Simulation summary

1. Sb (space group P4/mmm): LAK electronic DOS in a window of about ±0.4 eV centered on the Fermi energy 0.500 states/eV per atom
2. Mo4S2Se3Te3 (space group Pm): DFT (LDA) electronic DOS in a window of about ±0.4 eV centered on the Fermi energy 0.374 states/eV per atom
3. Mn5C2 (space group C2/c), +3% biaxial strain in the (001) plane: PW91 electronic DOS in a window of about ±0.4 eV centered on the Fermi energy 1.141 states/eV per atom
4. Hf3TiAl2C2 (space group P3m1): DFT-PBE electronic DOS in a window of about ±0.4 eV centered on the Fermi energy 0.346 states/eV per atom
5. TiV2NbO8 (space group Pm), biaxial ε_∥ = -2%, (010) plane: DFT-PBEsol electronic DOS in a window of about ±0.4 eV centered on the Fermi energy 0.371 states/eV per atom, spin polarization near the Fermi level 68.46 %, largest single-site spin moment (m_max) 1.131 μB, strain energy E_s 9.660 meV/atom, average in-plane normal stress (+ tensile, − compressive) -4.445 GPa
6. WNiSi (space group Amm2): DFT-PBE electronic DOS in a window of about ±0.4 eV centered on the Fermi energy 0.590 states/eV per atom
7. MnPd2Sb (space group P4/mmm), spins alternating (001) planes: PW91 electronic DOS in a window of about ±0.4 eV centered on the Fermi energy 0.501 states/eV per atom, largest single-site spin moment (m_max) 3.810 μB; vs experiment: MnPd2Sb (Fm-3m): ordered moment = 4.4 μB (for Mn, magnetic and neutron diffraction study)
8. Ti3W2Al11 (space group P4mm), -1.6% uniaxial strain along [110]: DFT-PBEsol electronic DOS in a window of about ±0.4 eV centered on the Fermi energy 0.400 states/eV per atom, strain energy E_s 3.528 meV/atom, applied uniaxial stress (σ > 0 for tension) -4.710 GPa
9. TaNb5N6 (space group R32), at p = 6 GPa: DFT-PBE electronic DOS in a window of about ±0.4 eV centered on the Fermi energy 0.116 states/eV per atom
10. Nb3WO8 (space group Cmmm): DFT (r2SCAN) electronic DOS in a window of about ±0.4 eV centered on the Fermi energy 0.420 states/eV per atom
11. Ge2Au2Te5 (space group P-3m1), P-3m1 configuration, 0% heteroatomic pairs: vdW-DF2 electronic DOS in a window of about ±0.4 eV centered on the Fermi energy 0.545 states/eV per atom
12. Ir2NbVO8 (space group Pmmm): AM05 electronic DOS in a window of about ±0.4 eV centered on the Fermi energy 0.494 states/eV per atom, largest single-site spin moment (m_max) 0.000 μB
13. TaMoS4 (space group C2/m), +1.5% uniaxial deformation along [010]: optB88-vdW (remark: doubtful) electronic DOS in a window of about ±0.4 eV centered on the Fermi energy 0.423 states/eV per atom
14. K4As3 (space group Cmcm): PBE+D3(BJ) electronic DOS in a window of about ±0.4 eV centered on the Fermi energy 0.278 states/eV per atom
15. YFe4Al8 (space group I4/mmm): DFT (r2SCAN) electronic DOS in a window of about ±0.4 eV centered on the Fermi energy 0.473 states/eV per atom, spin polarization near the Fermi level -38.66 %, largest single-site spin moment (m_max) 1.905 μB
16. Ti2Pt2SSe7 (space group P3m1), +5.4% shear deformation between [1-100] and [11-20]: GFN1-xTB (tight binding) (remark: doubtful: this method may have relaxed the cell to another structure than the given one) electronic DOS in a window of about ±0.4 eV centered on the Fermi energy 1.137 states/eV per atom, strain energy E_s -19.15 meV/atom, τ_shear 0.932 GPa